Simulation summary

r²SCAN+U run on NaAg3Fe2O6 in C2/m finished: density = 6.10 g cm⁻³, total density of states (TDOS) at EF = 0.251 per eV per atom
r²SCAN run on Ge in Im-3m finished: atomic volume = 19 Å3/atom [lab value: Ge (Fd-3m): volume 22.63 Å³/atom (298 K, diffraction)]
GGA-PBE run on Sr2BiO2(AsO4) in Cmc21 finished: net magnetization = 0.0 μB per atom
HSE run on alpha-LiAlO2 finished: computed Eg^dir = 8.61 eV